LuYCl2Br4 (C2) by PET-MAD-S 1.6+D3(BJ) (machine-learned potential) → atomic volume 33.0 Å^3/atom
Sn3Zr2Se10 (C2/m) by rVV10 → atomic volume 26.9 Å^3/atom
AlBN2 (R3m) by DFT (r2SCAN) → atomic volume 8.2 Å^3/atom
VZnLa2O6 (R-3) by hybrid DFT (HSE06) → atomic volume 12.0 Å^3/atom
ordered In0.5Ga0.5Se (Pmm2) by MACE-MPA-0+D3(BJ) (machine-learned potential) → atomic volume 27.5 Å^3/atom
Sn4In6Pd5AgCu8 (Pm) by DFT (r2SCAN) → atomic volume 19.0 Å^3/atom
GaAlPSb (Cm) by DFT-PBEsol → atomic volume 24.3 Å^3/atom
Ni2Co3V (C2/m) by DFT-PBEsol (remark: doubtful) → atomic volume 10.5 Å^3/atom
AlAgBaGe2 (I-4m2) by PET-OMAD-S (machine-learned potential) → atomic volume 21.9 Å^3/atom
YCa4Se5 (I4/mmm) by PET-MAD-S 1.6 (machine-learned potential) → atomic volume 25.7 Å^3/atom
ilmenite-type MnNaCl3 by hybrid DFT (HSE06) → atomic volume 23.8 Å^3/atom; vs measured: volume 23.36 Å³/atom (diffraction)
Ca3N2 (P-3m1) by DFT-PBEsol → atomic volume 16.9 Å^3/atom
Mo9Ta2 (P-1) by EAM (force field) → atomic volume 16.0 Å^3/atom
La2C2O (C2/c) by SevenNet-l3i5 (machine-learned potential) → atomic volume 18.9 Å^3/atom
GaBa4 (I4/m) by PET-MAD-S 1.6 (machine-learned potential) → atomic volume 50.0 Å^3/atom
ordered HfTa0.75Nb0.25N (I4mm) by DFT (r2SCAN) → atomic volume 14.1 Å^3/atom
In3Sc2YTe6 (C2/m) by DFT-PBEsol → atomic volume 29.8 Å^3/atom
Sn6Fe4Y (I-42m) by DFT-PBEsol → atomic volume 18.5 Å^3/atom
NiHfSi2 (P2_1/m) by DFT (r2SCAN) → atomic volume 14.2 Å^3/atom
MoReNb4 (P2/m) by DFT-PBEsol → atomic volume 16.5 Å^3/atom
Hf2PSeS (P1) by r2SCAN+D3(BJ) → atomic volume 21.0 Å^3/atom
Al6Ag2Ni3Co (I4mm) by MACE-MPA-0 (machine-learned potential) → atomic volume 13.3 Å^3/atom
Al2Rh2Si (P-3m1) by hybrid DFT (HSE06) → atomic volume 14.6 Å^3/atom
Fe2RuCa2BaO9 (P3m1) by DFT-PBEsol → atomic volume 11.3 Å^3/atom
ordered In3Se1.5S2.5 (Cm) by PET-MAD-S 1.6 (machine-learned potential) → atomic volume 25.4 Å^3/atom
AmP (Fm-3m) by DFT-PBEsol → atomic volume 22.3 Å^3/atom; vs measured: volume 23.29 Å³/atom (diffraction)
Ta2O5 (C2/m) by DFT (r2SCAN) (remark: doubtful: two programs disagree under PBEsol) → atomic volume 17.5 Å^3/atom; vs measured: Ta2O5 (Pmmm): volume 12.73 Å³/atom (diffraction)
Ba4HfZrO8 (Cmmm) by DFT-PBEsol → atomic volume 16.6 Å^3/atom
Co2Fe2Mn (P-1) by MEAM (force field) → atomic volume 11.6 Å^3/atom
AgAuNi6In2 (Cm) by DFT (LDA) → atomic volume 13.3 Å^3/atom
Pt4Co3Fe2 (C2/m) by DFT-PBEsol → atomic volume 12.9 Å^3/atom
ordered Fe5Co6Al0.5In0.5 (C2/m) by DFT-PBEsol → atomic volume 11.3 Å^3/atom